Computed values

r2SCAN run on NbSe (niobium monoselenide) (space group P-6m2) finished: cell volume per atom = 17.8 Å³/atom
r2SCAN run on ordered CaGe0.5Si0.5N2 (space group I-4) finished: cell volume per atom = 12.6 Å³/atom
HSE06 run on Nb6GeSb (space group P-4m2), (2,2) superlattice finished: cell volume per atom = 17.5 Å³/atom
CAM-B3LYP run on ZnCdAs4 (space group F222), 1 + 1 superlattice finished: cell volume per atom = 23.8 Å³/atom
HISS run on InBr (space group Fm-3m) finished: cell volume per atom = 36.8 Å³/atom [experiment: InBr (Cmcm): volume = 32.67 Å³/atom (diffraction)]
HSE06+D3 run on IrSeF (space group P3m1) finished: cell volume per atom = 17.1 Å³/atom
r2SCAN run on Pd4Ag2ZnHg (space group Pmma), 2 + 2 superlattice finished: cell volume per atom = 15.9 Å³/atom
r2SCAN run on CrP (chromium phosphide) (space group P6_3/mmc) finished: cell volume per atom = 12.2 Å³/atom [experiment: CrP (Pnma): volume = 12.47 Å³/atom (diffraction)]
HSE12s run on Pt3PdCoNiGe6 (space group Pm) finished: cell volume per atom = 14.6 Å³/atom
PET-OMat-S+D3(BJ) (machine-learned potential) run on NdSeF (space group P4/nmm) finished: cell volume per atom = 19.2 Å³/atom
PBEsol run on SrCuGe2 (space group Cmcm) finished: cell volume per atom = 20.2 Å³/atom
PBEsol run on Y2GaSn2 (space group Immm) finished: cell volume per atom = 24.7 Å³/atom
r2SCAN+D3(BJ)-ATM run on ordered Cs0.5Rb0.5HTe (space group Pm), (1,1) superlattice finished: cell volume per atom = 36.6 Å³/atom
PBEsol run on Ba2PtCuBiSb (space group P3m1), 2 + 2 superlattice finished: cell volume per atom = 29.4 Å³/atom
r2SCAN run on Pt3Au (space group Pm-3m) finished: cell volume per atom = 15.8 Å³/atom
PBEsol run on BaHgGe (space group P63/mmc) finished: cell volume per atom = 29.6 Å³/atom
rigid-ion Morse (force field) run on BaTiO3 (BTO) (space group Amm2) (remark: doubtful) finished: cell volume per atom = 12.8 Å³/atom [experiment: volume = 12.85 Å³/atom (diffraction)]
r2SCAN run on LaYScGaC (space group Pmmm), (1,1) superlattice finished: cell volume per atom = 23.1 Å³/atom
r2SCAN run on Zr2MnZn (space group P4/mmm) finished: cell volume per atom = 17.3 Å³/atom
PBEsol run on ordered VCuAl0.5In0.5 (space group P4mm), (1,1) superlattice finished: cell volume per atom = 14.1 Å³/atom
r2SCAN run on tausonite (STO) finished: cell volume per atom = 12.0 Å³/atom [experiment: volume = 11.91 Å³/atom (diffraction)]
r2SCAN run on CuInSeS (space group P-4), 2 + 2 superlattice finished: cell volume per atom = 22.8 Å³/atom
r2SCAN run on Au2Ga (space group Pnma) (remark: doubtful: the cells may differ in a second way, such as a distortion that only some of them made, so their differences needn't come from the stated change) finished: cell volume per atom = 17.6 Å³/atom [experiment: Au2Ga (Cmc21): volume = 16.81 Å³/atom (diffraction)]
PBEsol run on YBiO3 (space group P-3m1), (2,2) superlattice finished: cell volume per atom = 14.2 Å³/atom